Computed values

## C4GeSi4Sn [P3m1, no. 156]
WC results
remark: doubtful: it includes the strain energy of another functional's geometry
formation energy from the elements: 0.23 eV atom⁻¹

## Co11Ti5 [P4mm, no. 99], under biaxial strain of +0.8% in the (100) plane
PBEsol results
volume per atom: 11.6 A^3/atom

## S4TiV, freestanding sheet, using the HfVS4 cell parameters
PBEsol results
average nearest-neighbor distance ⟨d_NN⟩: 2.393 Å
vertical height h between the lowest and highest atoms: 2.788 Å
mean distance between the titanium site and the 6 closest atoms: 2.424 Å

## Al2PAs [P3m1], -0.75% biaxial strain in the (0001) plane
PBEsol results
lowest ω_opt(Γ) (< 0 if imaginary): 47.41 1/cm
average high-frequency dielectric constant: 8.871
mean long-wavelength refractive index: 2.978
birefringence Δn (n_e − n_o): 0.012

## HfO4V [Cmmm, no. 65], -1% uniaxial deformation along [001]
PBE results
net magnetic moment μ: 0.17 Bohr magnetons per atom

## HfSi4V3 [Pm, no. 6]
PBE results
mean distance between the vanadium site and the 7 closest atoms: 2.565 Å

## C [Fd-3m, no. 227], under biaxial strain of +2% in the (001) plane
PBE+D3(BJ) results
ΔE vs. the undeformed cell: 15.60 meV atom⁻¹
average in-plane stress (tensile positive): 21.64 GPa

## InN4Sc2Y [I-4m2, no. 119], under biaxial strain of +0.75% in the (001) plane
PBEsol results
calculated E_g: 0.69 eV

## GeO4Ti [F-43m, no. 216], under biaxial strain of -1.5% in the (001) plane
PBE results
lowest ω_opt(Γ) (< 0 if imaginary): -75.42 1/cm
average high-frequency dielectric constant: 2.650
mean long-wavelength refractive index: 1.628
birefringence Δn (n_e − n_o): 0.025

## MoSSe [P63mc, no. 186]
rev-vdW-DF2 results
remark: doubtful: it includes the strain energy of another functional's geometry
formation energy from the elements: -0.85 eV atom⁻¹

## In8S3Se3Te2 [P3m1, no. 156]
LDA results
formation energy from the elements: -0.48 eV atom⁻¹

## Pb2ZrSnO6 [P4/mmm]
SevenNet-0 (machine-learned potential) results
volume per atom: 14.5 A^3/atom

## Hf3N8Si3 [P-6, no. 174]
r2SCAN results
C13: 100.9 GPa
C33: 337.5 GPa
C44: 34.26 GPa
Poisson's ratio from the Hill-averaged bulk and shear moduli: 0.376
longitudinal sound velocity v_l (polycrystalline): 6.006 km s⁻¹
transverse elastic wave velocity in the polycrystal: 2.677 km s⁻¹

## HfSe2, sheet, +1% biaxial strain in its plane
PBE results
conduction band minimum below the vacuum level: 4.84 eV

## S5TaV [Pm, no. 6], at a pressure of 6 GPa
LDA results
volume per atom: 16.9 A^3/atom

## rock-salt InN
PBE results
volume per atom: 13.0 A^3/atom
lab value: InN (P63mc): volume = 15.39 Å³/atom (diffraction)

## Sr2BiNbO6 [P4/mmm]
MACE-MPA-0 (machine-learned potential) results
remark: without LO-TO splitting
highest-frequency Γ mode without LO–TO splitting: 680 1/cm

## CoPdF4 [Cmmm]
LAK results
remark: doubtful: the run may have ended in a false, metastable or unconverged electronic or spin state
net magnetic moment μ: 0.55 Bohr magnetons per atom

## Co2Fe4NiPt [C2/m, no. 12], under biaxial strain of +1% in the (001) plane
PET-OMat-S (machine-learned potential) results
ΔE vs. the undeformed cell: 2.439 meV atom⁻¹
average in-plane stress (tensile positive): 3.130 GPa

## NNb [Fm-3m, no. 225]
LDA+SOC results
density of states within about 0.2 eV of the Fermi energy: 0.436 states/eV per atom
Fermi velocity averaged over the Fermi surface: 8.896 10⁵ m/s

## HfO8Ti2Zr [I-4, no. 82]
revTPSS results
calculated E_g: 3.14 eV

## GaTaCGe [P3m1], -1% biaxial strain in the (0001) plane
PBE results
calculated E_g: 0.00 eV

## wurtzite ZnS [P63mc], +1.5% uniaxial strain along [1-100]
LDA results
volume per atom: 18.7 A^3/atom
lab value: unstrained ZnS (P63mc): volume = 19.81 Å³/atom (diffraction)

## Mg5O6Zn [Cmmm, no. 65]
PBE results
calculated E_g^dir: 3.928 eV